First-principles data

1. NaFeZr2O6 in Amm2: PBEsol (remark: not the ground state) net magnetic moment 0.5 μB per atom
2. LiNbO3-type magnesium metasilicate, -1.6% axial strain in the [1-100] direction: rigid-ion Morse (force field) volume 9 Å³ per atom [experiment: unstrained MgSiO3 (Pbca): volume 10.41 Å³/atom (diffraction)]